Benchmark for SF6 (C2/m)

Volume. Experiment gives 12.64 Å³/atom (diffraction). Calculations give 11.74 Å³/atom with r²SCAN+rVV10.